According to r²SCAN+D3(BJ), BiSbSe₂Te (R3m) has a computed largest energy gap near the Fermi level of 0.555 eV and a computed HOMO-LUMO gap of 0.555 eV. In experiments on BiSbSe2Te (alloy, R-3m), the band gap is 0.26 eV (5 K, onset of infrared transmittance). At the DFT-PBEsol level, HfZrO4 (Pmmn) shows a computed largest energy gap near the Fermi level of 4.179 eV and a computed HOMO-LUMO gap of 4.179 eV. According to PBE0@PBE, a nanosheet of SnMg₂Br₆ has a computed largest energy gap near the Fermi level of 4.492 eV and a computed HOMO-LUMO gap of 4.492 eV. At the DFT-PBEsol level, substitutional S on the P site (next to 3 Ga and 1 In) in CuPt-ordered GaInP₂ (1 in 14) shows a computed largest energy gap near the Fermi level of 0.357 eV and a computed HOMO-LUMO gap of 0.000 eV. In the lab, undoped Ga0.5In0.5P (CuPt-ordered, R3m) shows a band gap of 1.85 eV (298 K, ordered alloy, smallest gap observed). According to RPBE, Bi substituting for Zr (site 1 of 2) in HfZr3O8 (I-42m) (16.7% Bi) has a computed largest energy gap near the Fermi level of 3.122 eV and a computed HOMO-LUMO gap of 0.093 eV. According to WC, a neutral native O interstitial in LiH₂OBr (Cmcm) (40-atom cell) has a computed largest energy gap near the Fermi level of 2.813 eV and a computed HOMO-LUMO gap of 2.813 eV. According to AM05, hexagonal diamond Si (P6₃/mmc) (under -1.5% of biaxial strain in the (0001) plane) has a computed largest energy gap near the Fermi level of 0.348 eV and a computed HOMO-LUMO gap of 0.348 eV. Measurements on unstrained Si (4-layer polytype, P63/mmc) find a band gap of 1.2 eV (optical transmission). At the DFT-PBE level, S substituting for Se in rock-salt SrSe (Fm-3m) (1 in 16) shows a computed largest energy gap near the Fermi level of 2.221 eV and a computed HOMO-LUMO gap of 2.221 eV. In the lab, undoped SrSe (NaCl type, Fm-3m) shows a band gap of 3.81 eV (single crystal, 2 K, indirect, X conduction band to Gamma valence band).